Formula	Symmetry	System	Method	Remark	Result	measured
TiHfMgO<sub>5</sub>	Amm2	-	SevenNet-0 (machine-learned potential)	-	average volume per atom 13 A^3/atom	-
Au<sub>4</sub>Ni	Im-3m	in the NiHg<sub>4</sub> lattice	GGA-PBEsol	doubtful	electronic DOS in a window of about ±0.2 eV centered on the Fermi energy 0.876 states/eV per atom	-
Li5FeTi6O16	Pm	-	PBE+U	-	lattice parameter a 5.938 Å; cell length b 5.964 Å; c 8.439 Å; β angle of the conventional unit cell 90.50 deg	-
AgSi<sub>4</sub>	Fmmm	-	GGA-PBE	-	electronic DOS in a window of about ±0.4 eV centered on the Fermi energy 0.326 states/eV per atom	-
Fe3AlGe	Pm-3m	-	GGA-PBEsol	-	formation energy from the elements 0.8 eV/atom	-
ZrSi4Ge5	R3m	-	MACE-MPA-0 (machine-learned potential)	-	average volume per atom 23 A^3/atom	-
GaInPAs	P3m1	+1.5% uniaxial strain parallel to [0001]	GGA-PBEsol	-	lattice parameter a 4.056 Å; c 6.805 Å; D<sub>calc</sub> 4.974 g/cm^3; average distance from each atom to its closest neighbor 2.441 Å; distance from phosphorus to the closest atom in its first coordination shell 2.379 Å; maximum distance from P to its first-shell neighbors 2.523 Å	-
wurtzite BP	-	at 2.5 gigapascals	PET-MAD-S 1.6 (machine-learned potential)	without LO-TO splitting	maximum zone-center phonon frequency (no LO-TO splitting) 822 1/cm	BP (zinc blende, F-43m) at ambient pressure: highest zone-centre phonon = 794 cm⁻¹ (300 K, Raman scattering)
B4SbAs2P	P-42m	-	revPBE	-	calculated E<sub>g</sub> (direct) 1.016 eV	-
InGaBN<sub>3</sub>	Cmcm	-	rev-vdW-DF2	-	formation energy from the elements -0.1 eV/atom	-
Sr2SnFeO6	Fm-3m	-	HSE	-	highest spin moment of any atom 3.746 μ_B	-
KBSi2O6	P212121	at 4.5 GPa	r²SCAN	-	maximum distance from K to its first-shell neighbors 2.589 Å; relative volume change -6.135 %	-